Calculated properties

Ti5NiSb3 (space group P6_3/mcm, No. 193); r2SCAN meta-GGA (remark: the magnetic order is undecided); net magnetic moment μ: 0.0 Bohr magnetons per atom
NaLaHf2S6 (space group C2/m, No. 12); r2SCAN meta-GGA; ΔEf: -1.9 eV atom⁻¹
Na5LiO3 (space group Cm, No. 8); DFT (PBE); decomposition energy ΔEd (compound minus competing phases): 39 meV per atom
Mg2Ir2BeB (space group P3_212, No. 153); r2SCAN meta-GGA; ΔEf: -0.5 eV atom⁻¹
UO3 (space group Pnma); r2SCAN meta-GGA; ΔEf: -3.2 eV atom⁻¹; vs measured: UO3 (phase not stated): formation enthalpy = -294 kcal/mol (298 K)
KLi2LaBi2 (space group P-3m1, No. 164); r2SCAN meta-GGA; theoretical smallest valence-to-conduction band separation at the same k-point: 1.41 eV
BiCuSeCl2 (space group Cmc21); r2SCAN+rVV10; ΔEf: -0.8 eV atom⁻¹
MnRe2O8 (space group Cm, No. 8); r2SCAN+U; crystal density: 3.72 g/cc; decomposition energy ΔEd (compound minus competing phases): 69 meV per atom; vs measured: MnRe2O8 (phase not stated): density = 5.12 g/cm³
CsFeF3 (space group C2/c, No. 15); r2SCAN+U; cell volume per atom: 16 Å3/atom; vs measured: CsFeF3 (P63/mmc): volume = 16.31 Å³/atom (diffraction)
NaZn2AlSe4 (space group R-3m, No. 166); HSE06 hybrid DFT; theoretical smallest valence-to-conduction band separation at the same k-point: 2.71 eV
LiPt2Zn (space group P4/mmm, No. 123); r2SCAN meta-GGA; cell volume per atom: 13 Å3/atom
BaGa2SiS6 (space group P1, No. 1); DFT (PBE); theoretical smallest valence-to-conduction band separation at the same k-point: 3.02 eV; vs measured: BaGa2SiS6 (alloy, R3): band gap = 3.75 eV
KNaSiO3 (space group C2/m); r2SCAN meta-GGA; theoretical smallest valence-to-conduction band separation at the same k-point: 4.52 eV
LiCuO2 (space group P3m1, No. 156); r2SCAN meta-GGA; cell volume per atom: 9 Å3/atom
CuVF8 (space group C2/m, No. 12); r2SCAN+U; energy advantage of parallel spin alignment over the best alternative arrangement: -144 meV per magnetic atom
(H3O)Cl·H2O (space group Cm, No. 8); r2SCAN+rVV10; ΔEf: -1.0 eV atom⁻¹